Within DFT (PBEsol), Al4CO4 in I-4 is found to have a cell volume per atom of 11.8 Å3/atom. Experimentally, Al4CO4 (Cmc21) has a volume of 12.46 Å³/atom (diffraction). Within DFT (PBEsol), LiCrO2 in P2/c is found to have a cell volume per atom of 8.5 Å3/atom. Experimentally, LiCrO2 (R-3m) has a volume of 8.76 Å³/atom (diffraction). Within HSE06 hybrid DFT, W3Co in Pm-3n is found to have a cell volume per atom of 14.8 Å3/atom. SrCdCu2As2 in P-3m1 was studied in HSE06 hybrid DFT, where its cell volume per atom equals 19.9 Å3/atom. Within r2SCAN+rVV10, Nb2Ni4Al3Ge3 in I4/mmm is found to have a cell volume per atom of 13.3 Å3/atom. Within HISS, Mo2AlRh in Cmmm is found to have a cell volume per atom of 14.4 Å3/atom. Cu2GeS2Te in Imm2 (+2% strain applied along the [010] axis) was studied in r2SCAN meta-GGA, where its cell volume per atom equals 21.1 Å3/atom. Ca4MgAg in P4/mmm was studied in r2SCAN+SOC, where its cell volume per atom equals 33.0 Å3/atom. LaTiNO2 in I212121 was studied in HISS, where its cell volume per atom equals 12.0 Å3/atom. Within r2SCAN meta-GGA, Be2CdZnSe2S2 in C2 is found to have a cell volume per atom of 19.6 Å3/atom. Within DFT-LDA, MgSiSe3 in R-3 is found to have a cell volume per atom of 21.0 Å3/atom. Within r2SCAN meta-GGA, RbNaO6 in C2/m is found to have a cell volume per atom of 15.1 Å3/atom.